When tetragonal caesium superoxide [I4/mmm] (pressure: 2 GPa) is calculated with PET-OMAD-S (machine-learned potential), the volume is 20.7 Å³ per atom. In the lab, CsO2 (I4/mmm) at ambient pressure shows a volume of 24.55 Å³/atom (diffraction).
We ran PET-OMat-S (machine-learned potential) on TiAs (titanium monoarsenide) [Fm-3m] and found that its shear modulus (Hill average) is 49.92 GPa, its Young's modulus (Hill average) is 130.9 GPa, its energy relative to the P63/mmc structure is 95.89 meV/atom, its Poisson's ratio (Hill average) is 0.311, its longitudinal speed of sound in a polycrystal is 5.593 km/s and its transverse speed of sound in a polycrystal is 2.928 km/s.
We ran DFT (PBE) on GeSi<sub>3</sub>O<sub>8</sub> [P2/m] (biaxial ε<sub>∥</sub> = -1%, (001) plane) and found that its longest distance from Si to its first shell of neighbours is 1.834 Å and its strain normal to the (001) plane is 0.962 %.
When PbHg<sub>2</sub>MgS<sub>4</sub> [P3m1] is calculated with PBE+D3, the mean electron effective mass is 0.16 electron masses.
We ran DFT (PBE) on NiPtMn [P3m1] (remark: not the ground state; doubtful: it includes the strain energy of another functional's geometry) and found that its formation energy is -0.02 eV per atom.
When AlGa<sub>2</sub>ScN<sub>4</sub> [P-42m] ((001) biaxial strain, ε<sub>∥</sub> = +1%, ε<sub>⊥</sub> = 0) is calculated with DFT (PBEsol), the calculated smallest direct gap is 2.756 eV.
We ran DFT (PBEsol) on Ta<sub>3</sub>Hf<sub>2</sub>V<sub>3</sub>C<sub>8</sub> [Pm] (biaxial ε<sub>∥</sub> = +3%, (100) plane) and found that its calculated band gap is 0.00 eV.
We ran HSE06 hybrid DFT on Ba2MnHgS4 [P4/mmm] (+1.5% shear strain between [100] and [001]) and found that its calculated band gap is 0.00 eV.
When GeSi<sub>2</sub>P<sub>4</sub> [P2<sub>1</sub>/m] ((100) biaxial strain, ε<sub>∥</sub> = +2.4%, ε<sub>⊥</sub> = 0) is calculated with DFT (PBEsol), the mean distance to the nearest neighbour is 2.286 Å, the shortest distance from P to its first shell of neighbours is 2.243 Å and the longest distance from P to its first shell of neighbours is 2.400 Å.
We ran CHGNet 0.3.0+D3(BJ) (machine-learned potential) on delta-GaSe [P63mc] and found that its volume is 23.8 Å³ per atom. Experiment gives it a volume of 24.41 Å³/atom (diffraction).
We ran DFT (PBEsol) on CuLa<sub>2</sub>Ba<sub>2</sub>O<sub>6</sub> [I4/mmm] and found that its calculated band gap is 0.00 eV.
We ran PBE+U on FeAgKO<sub>2</sub> [Cccm] and found that its net magnetic moment is 0.00 μB per atom.
We ran DFT (PBEsol) on Li<sub>5</sub>NaP<sub>2</sub> [P3m1] (biaxial ε<sub>∥</sub> = +1%, (0001) plane) and found that its lattice constant a is 4.317 Å, its lattice constant c is 7.979 Å, its density is 1.542 g/cm³, its mean distance to the nearest neighbour is 2.522 Å, its shortest distance from Na to its first shell of neighbours is 2.680 Å and its longest distance from Na to its first shell of neighbours is 2.960 Å.
When SnZrPb<sub>2</sub>O<sub>6</sub> [P4mm] is calculated with DFT-LDA, the formation energy is -2.33 eV per atom.
When Hf2ZrO6 [P-3m1] is calculated with PBE0@PBE, the calculated band gap is 6.25 eV.
We ran HSEsol on SnHgSiO [R3m] and found that its calculated band gap is 0.00 eV.
When Sn<sub>3</sub>GeO<sub>8</sub> [P2/m] is calculated with rigid-ion Morse (force field), the volume is 11.3 Å³ per atom.
We ran HSE06 hybrid DFT on Sc2Al3B3N8 [Pm] (at 4 GPa) and found that its calculated smallest direct gap is 3.527 eV.
We ran r2SCAN meta-GGA on PbSiCSn [Pmm2] (constrained to the GeSiCSn lattice) (remark: doubtful) and found that its mean Fermi velocity is 9.214 10⁵ m/s.
When PbZrO<sub>3</sub> (lead zirconium oxide) [Amm2] (-1.5% [010] uniaxial strain) is calculated with DFT (PBEsol), the lowest optical phonon at the zone centre (negative if imaginary) is -69.04 cm⁻¹.
When NiTi<sub>3</sub>Si<sub>4</sub> [Pm] (biaxial ε<sub>∥</sub> = +2%, (001) plane) is calculated with DFT (PBE), the density of states within about 0.2 eV of the Fermi level is 0.494 states/eV per atom, the energy relative to the unstrained cell is 3.967 meV/atom and the mean in-plane stress, positive in tension is 2.125 GPa.
When GeSi2O6 [C222] (-1.5% uniaxial strain along [001]) is calculated with rigid-ion Morse (force field), the energy relative to the unstrained cell is 0.897 meV/atom and the uniaxial stress, positive in tension is -1.253 GPa.
When Cd<sub>2</sub>STe [P3m1] is calculated with DFT (PBEsol), the lowest optical phonon at the zone centre (negative if imaginary) is 27.35 cm⁻¹.
When Al<sub>2</sub>Ga<sub>3</sub>YN<sub>6</sub> [P3m1] is calculated with DFT (PBEsol) (remark: doubtful), the hole mass (harmonic mean over directions) is 0.858 m_e.